Calculated properties

Task: estimate the DFT-PBEsol result for alpha-MoSi₂ in I4/mmm (at 12 gigapascals).
Answer: atomic volume 13 Å^3/atom
Experimentally, MoSi2 (I4/mmm) at ambient pressure has a volume of 13.42 Å³/atom (diffraction).